## delta-AlHO2 in Pmn2_1
optB88-vdW results
shear modulus (isotropic average): 138 GPa
effective isotropic Young modulus Y: 323 GPa
Poisson's ratio (polycrystalline average): 0.171
elastic modulus C11: 407 GPa
elastic modulus C12: 71.1 GPa
elastic modulus C13: 96.7 GPa
lab value: shear modulus 145.2 GPa (single crystal, Brillouin scattering)

## gamma-BrCu
rev-vdW-DF2 results
shear modulus (isotropic average): 10.3 GPa
effective isotropic Young modulus Y: 28.9 GPa
Poisson's ratio (polycrystalline average): 0.399
elastic modulus C11: 55.0 GPa
elastic modulus C12: 43.9 GPa
elastic modulus C13: 43.9 GPa
lab value: C11 43.5 GPa, C12 34.9 GPa